Calculated properties

hexagonal Au₅Sr (P6/mmm) by GGA-PBE => cell volume per atom 21.9 Å3/atom; vs experimental value: volume = 21.10 Å³/atom (diffraction)
rhombohedral BiNaS₂ (R-3m), ε_biax = -0.8% in the (0001) plane by PW91 => calculated direct gap Eg,dir 1.685 eV; vs experimental value: BiNaS2 (alloy, Fm-3m): band gap = 1.4 eV (nanostructure, optical absorption)
LaAlO3 (I4/mcm), +2% biaxial strain in the (001) plane by PBE0@PBE => calculated direct gap Eg,dir 6.206 eV; vs experimental value: unstrained LaAlO3 (perovskite, R-3c): band gap = 5.6 eV
monoclinic Se₃SiZn (Cm), P = 1.5 GPa by HSE06@PBE => calculated direct gap Eg,dir 1.198 eV